With r2SCAN+rVV10, we obtain for GeBi2Te4 (R-3m) a theoretical bandgap energy of 0.73 eV. In the lab, GeBi2Te4 (R-3m) shows a band gap of 0.2 eV (0 K). With PBE+D3(BJ), we obtain for In2Al3Ga3N2As6 (#5) a theoretical bandgap energy of 0.00 eV. Calculations on a sheet of NbSnPtS6 (Cm) (2 layers) with PBE yield a theoretical bandgap energy of 0.00 eV. With PBEsol+D3(BJ), we obtain for the (100) surface of InGa2PSb2 (I-4m2) (4.3 Å film) a theoretical bandgap energy of 0.41 eV. Calculations on the (11-20) surface plane of ZrTiN2 (zirconium titanium nitride) (#187) (thickness t = 9.1 Å) with LDA yield a theoretical bandgap energy of 0.00 eV. With LDA, we obtain for B1 GaN (remark: doubtful: the gap is so narrow that the bands may be crossed or inverted) a theoretical bandgap energy of 0.06 eV. When GaN (2H, P63mc) is measured, the band gap is 3.39 eV (direct). Calculations on the (11-20) surface plane of ScInO3 (scandium indium oxide) (#161) (thickness t = 5.4 Å) with HSE03 yield a theoretical bandgap energy of 3.16 eV. Calculations on the (11-20) surface plane of wurtzite GaP (thickness t = 5.7 Å) with HSE06@PBE yield a theoretical bandgap energy of 1.75 eV. In the lab, GaP (wurtzite, P63mc) shows a band gap of 2.13 eV (nanostructure, 4 K). Calculations on the (010) surface plane of Rb2K3Cl5 (rubidium potassium chloride) (#12) (thickness t = 5.3 Å) with PBE0@PBE yield a theoretical bandgap energy of 6.20 eV. Calculations on the (0001) surface plane of corundum-type In2O3 (#167) (thickness t = 9.7 Å) with PBE yield a theoretical bandgap energy of 1.46 eV. In the lab, bulk In2O3 (corundum type, R-3c) shows a band gap of 3.0 eV (approximate). Calculations on the (10-10) surface of Ge3Si (P63mc) (7.0 Å film, hydrogen-capped) with PBE yield a theoretical bandgap energy of 1.03 eV. With r2SCAN+rVV10, we obtain for the (001) surface plane of C2/c clinoferrosilite (FeSiO3) (thickness t = 9.9 Å) a theoretical bandgap energy of 0.33 eV. With HSE06@PBE, we obtain for the (100) surface of Mg2SnSiN4 (I-4) (4.7 Å film) a theoretical bandgap energy of 1.67 eV. With PBE0@PBE, we obtain for the (11-20) surface plane of CdZnTe2 (cadmium zinc telluride) (#160) (thickness t = 4.4 Å) a theoretical bandgap energy of 3.64 eV. Calculations on WMoSe3Te (Pmn21) with PBE+D3(BJ) yield a theoretical bandgap energy of 0.69 eV. With SCAN, we obtain for In3GaO6 (indium gallium oxide) (#146) a theoretical bandgap energy of 1.92 eV. With LDA, we obtain for a sheet of SnSb2Te4 (R-3m) (1 layer) a theoretical bandgap energy of 0.66 eV. With PW91, we obtain for the (11-20) surface of ZnHgSSe (R3m) (8.1 Å film) a theoretical bandgap energy of 1.27 eV. With PBE, we obtain for the (001) surface of SnS2 (Fd-3m) (5.2 Å film) a theoretical bandgap energy of 1.26 eV. When SnS2 (P-3m1) is measured, the band gap is 2.28 eV (single crystal, p-type, halogen-free vapor transport, 5% excess sulfur). With PBE, we obtain for the (100) surface plane of ScCuP2 (scandium copper phosphide) (#129) (thickness t = 5.4 Å) a theoretical bandgap energy of 0.00 eV. With HSEsol, we obtain for the (110) surface plane of chalcopyrite CuGaS2 (thickness t = 7.5 Å) a theoretical bandgap energy of 2.63 eV. In experiments on bulk CuGaS2 (I-42d), the band gap is 2.4 eV. With PBEsol, we obtain for a (110) film of LiAl (about 11 Å thick) a theoretical bandgap energy of 0.00 eV. Calculations on SnGe4SeTe4 (#160) with HSE06 yield a theoretical bandgap energy of 0.69 eV. With r2SCAN, we obtain for GaAl2Sb3 (gallium aluminum antimonide) (#156) a theoretical bandgap energy of 0.72 eV.